DFT results

zinc-blende InP (F-43m), (110) surface, 8.4 Å film
functional: GGA-PBE
E_vac − E_VBM: 5.24 eV
experiment: ionisation energy 5.68 eV (single crystal, (110) face, photoelectric threshold)

monoclinic FeC2N2S2 (C2/m, no. 12), atomically thin sheet, 2 layers thick
functional: r2SCAN+rVV10
E_vac − E_VBM: 5.02 eV

trigonal ordered InSe0.5S0.5 (P-3m1, no. 164), atomically thin sheet, 2 layers thick
functional: r2SCAN+D3(BJ)
E_vac − E_VBM: 6.09 eV

(11-20) trigonal ordered Hg0.25Mg0.75S0.5Te0.5 surface (P3m1, no. 156), 6.5 Å thick film
functional: WC
E_vac − E_VBM: 5.55 eV

Cd2SnO4, (010) film, about 10 Å thick, with Ge for the outermost Cd
functional: GGA-PBEsol
E_vac − E_VBM: 6.03 eV

tetragonal Bi2O2Se (bismuth oxyselenide) (I4/mmm, no. 139), (101) surface plane, 11.1 Å thick film
functional: HSE06@PBE
E_vac − E_VBM: 5.10 eV
experiment: Bi2O2Se (I4/mmm): ionisation energy 5.1 eV (n-type, valence band level)

(110) chalcopyrite zinc tin phosphide surface (I-42d, no. 122), 8.0 Å thick film
functional: PBE0@PBE
E_vac − E_VBM: 5.95 eV
experiment: ZnSnP2 (I-42d): ionisation energy 5.2 eV

(111) cubic dicalcium silicide surface, 12.4 Å thick film
functional: r2SCAN+D3(BJ)
E_vac − E_VBM: 2.90 eV